DFT results

monoclinic ordered Al0.25Ga0.75P0.5Sb0.5 (C2); HSE06; calculated minimum direct energy gap 1.758 eV
trigonal Li2InO2F (P-3m1); PBEsol; formation energy per atom -2.17 eV/atom
rhombohedral ordered Hf0.5Zr0.5RhSb (R3m); HSE06 (remark: doubtful: it includes the strain energy of another functional's geometry); formation energy per atom -1.26 eV/atom
tetragonal ordered Zr4Hf0.5Ti0.5Ga (I4/mmm); HISS; calculated electronic band gap 0.00 eV
hexagonal TiNbGaC (P63mc); PET-MAD-S 1.6 (machine-learned potential); atomic volume 14.0 Å3/atom
alpha-Rh2As; PBEsol; lowest zone-centre optic mode frequency (negative when imaginary) 223.0 1/cm; λ_e-ph 0.158; electron mean free path (EMFP) at 300 K 23.65 nm
Ni2In3 (P-3m1); vdW-DF2; D(E) averaged from about 0.2 eV below to about 0.2 eV above E_F 0.412 states/eV per atom; direction-averaged Drude plasma frequency 4.646 eV; basal-plane Drude plasma energy ħω_p 4.973 eV; c-axis unscreened plasma energy 3.909 eV; directionally averaged resistivity–mean free path product 15.37 10⁻¹⁶ Ω m²; ρ_0λ within the basal plane 13.72 10⁻¹⁶ Ω m²
monoclinic Ga2Se3; r²SCAN; a 6.723 Å; unit-cell edge length b 11.81 Å; length of lattice vector c 6.693 Å; ρ 4.964 g/cm³; avg. NN distance r_NN 2.385 Å; β (conventional cell) 108.6 degrees [expt.: a = 6.66 Å (diffraction structure determination, on the paper's own axes)]
monoclinic PbBiF5 (C2/c); HSE06; calculated minimum direct energy gap 4.705 eV
trigonal ordered InP0.5As0.5 (P3m1), constrained to the In2PSb lattice; HLE17; calculated electronic band gap 0.00 eV
rock-salt ScN (Fm-3m), +1.5% uniaxial strain along [111]; HSE06 (remark: without LO-TO splitting); top zone-centre optical mode 302 1/cm [expt.: ScN (Fm-3m): highest zone-centre phonon = 340.7 cm⁻¹ (film, spectroscopic ellipsometry)]
monoclinic Cr2GaC (C2/m); PBEsol+DMFT; highest long-lived on-site d-electron moment in the paramagnetic (PM) phase 0.529 Bohr magnetons; max. d-shell μ_inst 1.988 Bohr magnetons; quasiparticle mass renormalisation 1.475